First-principles data

At the SevenNet-0 (machine-learned potential) level, trigonal Co₃In₂ in P3̄m1, no. 164 (remark: not the ground state) shows a lowest optical-branch frequency at the BZ center (negative for an imaginary mode) of 85.11 cm^-1.
At the PBEsol level, A15 Cr₃Si shows an atomic volume of 11.2 Å³ per atom. Experiment gives it a volume of 11.81 Å³/atom (diffraction).
At the GLLB-SC level, In3Ga3S2Se4 in Cm (-3% uniaxial strain along [100]) shows a calculated band gap Eg of 1.25 eV.
At the PBE level, Sm2Fe8Co13B6 in Fm-3m shows a lattice parameter a of 10.78 angstrom.
At the PBE+D3(BJ) level, hexagonal ordered InSe₀.₇₅S₀.₂₅ in P6̄m2, no. 187 shows a density ρ of 5.356 g/cm^3, a nearest-neighbor distance averaged over all atoms of 2.624 angstrom, a lattice parameter a of 3.985 angstrom and a c of 32.84 angstrom.
At the MACE-MPA-0 (machine-learned potential) level, trigonal Ga₂Ge₂LiMg in P3m1, no. 156 (under +2.25% shear between [0001] and [11̄00]) shows an E_strained − E_unstrained of 0.486 meV per atom and a shear stress of 0.367 GPa.
At the PBEsol level, cubic antiperovskite ClNa₃O (-1% biaxial strain parallel to (111)) shows an atomic volume of 17.8 Å³ per atom. Measurements on unstrained ClNa3O (Pm-3m) find a volume of 18.18 Å³/atom (diffraction).
At the LDA+U level, orthorhombic KNi₂O₄Rb₃ in Amm2, no. 38 shows a maximum local spin moment of 1.316 μB.
According to PET-OMat-S (machine-learned potential), rhombohedral Fe₆PdSn₄ in R3̄m, no. 166 has a Voigt–Reuss–Hill shear modulus of 23.91 GPa, a VRH-averaged elastic modulus E of 66.15 GPa, an elastic modulus C11 of 139.2 GPa, an elastic modulus C12 of 76.18 GPa, an elastic modulus C13 of 59.51 GPa and an elastic modulus C33 of 185.9 GPa.
According to r²SCAN, rhombohedral Al₄C₂Si in R3m, no. 160 has an electronic DOS in a window of about ±0.2 eV centered on the Fermi energy of 0.289 states/eV per atom.
According to PBE+D3(BJ), hexagonal MoNbSe₄ in P6̄m2, no. 187 has an electronic DOS in a window of about ±0.2 eV centered on the Fermi energy of 0.468 states/eV per atom.
At the rVV10 level, orthorhombic AlB₂N₃ in Fmm2, no. 42 shows an atomic volume of 10.5 Å³ per atom.
According to SevenNet-0 (machine-learned potential), SnSiC2 in R3m has a Voigt–Reuss–Hill shear modulus of 89.85 GPa, a VRH-averaged elastic modulus E of 232.2 GPa, an elastic modulus C11 of 334.3 GPa, an elastic modulus C12 of 136.1 GPa, an elastic modulus C13 of 97.00 GPa and an elastic modulus C33 of 347.2 GPa.
At the LDA level, SbBN2 in P-3m1 shows a heat of formation of 0.15 eV atom⁻¹.
According to Stillinger-Weber (force field), rhombohedral Hg₂S₆SeZn₅ in R3m, no. 160 (-1.5% biaxial strain parallel to (0001)) has an atomic volume of 21.3 Å³ per atom.
At the PBE+D3(BJ) level, As2S3 in C2/m (on the lattice of As2Se3) shows a lowest optical-branch frequency at the BZ center (negative for an imaginary mode) of 49.68 cm^-1.
At the PET-OMat-S (machine-learned potential) level, ScGeSbS4 in Cmme shows a lowest optical-branch frequency at the BZ center (negative for an imaginary mode) of -183.6 cm^-1.
At the PBEsol level, cubic AgCoInPd in F4̄3m, no. 216 (under 4 GPa pressure) shows an atomic volume of 15.1 Å³ per atom.
At the MEAM (force field) level, hexagonal AlTi in P6̄m2, no. 187 shows a lowest optical-branch frequency at the BZ center (negative for an imaginary mode) of 232.1 cm^-1.
At the PET-MAD-S 1.6 (machine-learned potential) level, trigonal CMoN₂Zr₂ in P3m1, no. 156 shows a heat of formation of -1.24 eV atom⁻¹.
At the LDA level, ZrAg in Pm-3m shows a heat of formation of -0.03 eV atom⁻¹.
At the PBEsol level, rhombohedral Br₆TiZn in R3̄, no. 148 (remark: doubtful) shows an electron effective mass m* of 1.35 mₑ.
According to PBEsol, rhombohedral O₆TeZn₃ in R3, no. 146 has an atomic volume of 10.7 Å³ per atom. In experiments on O6TeZn3 (C2/c), the volume is 11.32 Å³/atom (293 K, diffraction).
According to PBE, orthorhombic Co₂Nd₂SnZn₃ in Cmcm, no. 63 has a lattice parameter a of 4.362 angstrom, a unit-cell parameter b of 16.00 angstrom and a c of 9.070 angstrom.
At the PBE level, orthorhombic Hf₂O₈SiZr in Amm2, no. 38 shows a density ρ of 7.469 g/cm^3, a nearest-neighbor distance averaged over all atoms of 1.916 angstrom, a lattice parameter a of 3.706 angstrom, a unit-cell parameter b of 6.564 angstrom, a c of 11.04 angstrom and an average distance from the Si site to its 8 nearest neighbors of 2.157 angstrom.
At the r²SCAN+SOC level, a two-dimensional (2D) nanosheet of Cl₂PSbSn₂ (remark: doubtful) shows an ionization potential of 5.32 eV.
At the PBEsol level, rhombohedral FeO₃Tl in R3̄c, no. 167 (-3% biaxial strain parallel to (101̄0)) shows a net magnetization of 0.60 μB/atom.
According to PBEsol, hexagonal Ag₂AuSn in P6̄m2, no. 187 has a lowest optical-branch frequency at the BZ center (negative for an imaginary mode) of 40.92 cm^-1.
At the HSE06@PBE level, cubic O₃W in Pm3̄m, no. 221 (+2.4% biaxial (001) strain at constant perpendicular cell length) shows a calculated band gap Eg of 2.02 eV. When unstrained O3W (P21/c) is measured, the band gap is 2.7 eV.
At the PBE level, cubic HfO₃Sr shows an atomic volume of 14.2 Å³ per atom.
At the LDA level, tetragonal AsCr₂ in P4/nmm, no. 129 (-2% biaxial strain parallel to (001)) shows a net magnetization of 0.00 μB/atom.
At the PBE level, MgZr2O5 in Cmcm (-0.75% biaxial strain in the (001) plane) shows an electron effective mass m* of 1.39 mₑ.